crystal & space group & case & method & remark & result & measured \\
\hline
Hg2SeTe & P3m1 & on the lattice of Cd2SeTe & TPSSh & - & calculated band gap E$_{g}$ 0.00 eV & - \\
CdSr$_{2}$TeO$_{6}$ & #225 & - & HSE06 & - & V/N 13.9 A^3/atom & - \\
NbTaZr$_{2}$O$_{8}$F$_{2}$ & #3 & - & r2SCAN & - & V/N 13.3 A^3/atom & - \\
ordered LuCl$_{1.5}$I$_{1.5}$ & #174 & - & PET-MAD-S 1.6 (machine-learned potential) & - & ΔH$_{f}$ -2.05 eV atom⁻¹ & - \\
Al$_{3}$In$_{3}$NP$_{5}$ & #156 & at 3 GPa & r2SCAN & - & lowest optical-branch frequency at the BZ center (negative for an imaginary mode) 38.40 cm^-1 & - \\
RhIn2 & Cmc21 & +1.5% uniaxial strain along [001] & MS-B86bl & - & electronic DOS in a window of about ±0.2 eV centered on the Fermi energy 0.383 states/eV per atom & - \\
FeAlB$_{2}$O$_{6}$ & #148 & - & PBEsol & not the ground state & isotropic shear modulus μ (Hill approximation) 112.5 GPa; VRH Young's modulus 284.2 GPa; elastic stiffness coefficient c$_{11}$ 434.0 GPa; elastic stiffness coefficient c$_{12}$ 146.4 GPa; elastic stiffness coefficient c$_{13}$ 106.8 GPa; elastic stiffness coefficient c$_{33}$ 269.0 GPa & - \\
RuCs$_{2}$ClBr$_{5}$ & #107 & - & HSE06 & - & V/N 36.1 A^3/atom & - \\
Co2Cu2Al & I4/mmm & - & HSE06 & doubtful & V/N 12.7 A^3/atom & - \\
AgNi5 & Cmmm & - & PET-OMat-S (machine-learned potential) & - & V/N 11.9 A^3/atom & - \\
VBr2 & P-3m1 & - & rVV10 & - & calculated band gap E$_{g}$ 1.16 eV & - \\
ordered SnS$_{0.25}$Se$_{0.75}$ & #166 & uniaxial [1$\bar{1}$00] strain of -1.2% & r2SCAN & - & unit-cell edge length a 4.185 Å; unit-cell parameter c 41.49 Å; density 5.845 g/cm^3; ⟨d$_{NN}$⟩ 2.961 Å; min. Sn–1NN distance 2.909 Å; longest Sn bond length in the first coordination shell 3.003 Å & - \\
Al7N3Sb4 & R3 & - & v2-sregTM & - & effective mass of electrons 0.46 m_e & - \\
silicon carbide (SiC) & #187 & uniaxial [0001] strain of -2% & r2SCAN+rVV10 & - & V/N 13.7 A^3/atom & unstrained SiC (R3m): volume 10.35 Å³/atom (diffraction) \\
delta-Al$_{3}$Ni$_{2}$ & - & - & OFR2 & - & V/N 13.4 A^3/atom & - \\
V2RhPt & P4/mmm & - & GAM & - & calculated band gap E$_{g}$ 0.00 eV & - \\
NiCoRuW & #47 & +3% biaxial strain parallel to (001) & r2SCAN+rVV10 & - & magnetization M 0.34 μB/atom & - \\
gallium niobate (GaNbO$_{4}$) & #82 & - & PBEsol+DMFT & - & largest paramagnetic-state d-shell local moment at long times 0.045 μ_B; max. instantaneous d moment 1.389 μ_B & - \\
Sn$_{4}$Ge$_{3}$Pb$_{2}$Si & #160 & - & r2SCAN & doubtful: the cell and its end members may not have kept one structure & E$_{mix}$ (ref. Sn$_{4}$Ge$_{3}$Si$_{3}$ and Sn$_{4}$Ge$_{3}$Pb$_{3}$, both R3m) 57.19 meV per atom & - \\
hawleyite (cadmium sulfide) & - & uniaxial [111] strain of +0.75% & PET-OMAD-S (machine-learned potential) & - & E$_{strained}$ − E$_{unstrained}$ 0.298 meV per atom; stress along the uniaxial loading direction (positive for tension) 0.507 GPa & - \\
NiAu2 & I4/mmm & - & PBEsol & - & B$_{0}$ 187 GPa & - \\
Cd$_{2}$Mg$_{2}$STe$_{3}$ & #8 & -3.6% biaxial strain parallel to (001) & PET-MAD-S 1.6 (machine-learned potential) & - & E$_{strained}$ − E$_{unstrained}$ 13.84 meV per atom; avg. in-plane stress (+ = tension) -1.987 GPa & - \\
AuZrCl$_{6}$ & #2 & -2% biaxial strain parallel to (010) & HSE06+D3(BJ) & - & V/N 24.0 A^3/atom & - \\
lanthanum indate (LaInO$_{3}$) & #194 & uniaxial [11$\bar{2}$0] strain of -2% & vdW-DF3-opt1 & - & E$_{strained}$ − E$_{unstrained}$ 2.653 meV per atom; stress along the uniaxial loading direction (positive for tension) -2.650 GPa & - \\